DFT results

When BiGaSn<sub>2</sub> (R3m) is calculated with hybrid DFT (HSE06), the calculated band gap with spin-orbit coupling is 0.00 eV.

We ran DFT (r2SCAN) on AgCaGa<sub>6</sub> (P4/mmm) and found that its colour CIELAB (L*) is 83, its colour CIELAB (a*) is 1, its colour CIELAB (b*) is -1 and its colour CIELAB (C*) is 2.

When EuHg (Pm-3m) is calculated with DFT (r2SCAN), the volume is 28.7 Å³ per atom. Experiment gives it a volume of 29.21 Å³/atom (diffraction).

We ran DFT (r2SCAN) on Hf (Fm-3m) and found that its reflectance (450 nm) is 42 %, its reflectance (550 nm) is 49 %, its reflectance (633 nm) is 61 % and its reflectance (650 nm) is 62 %.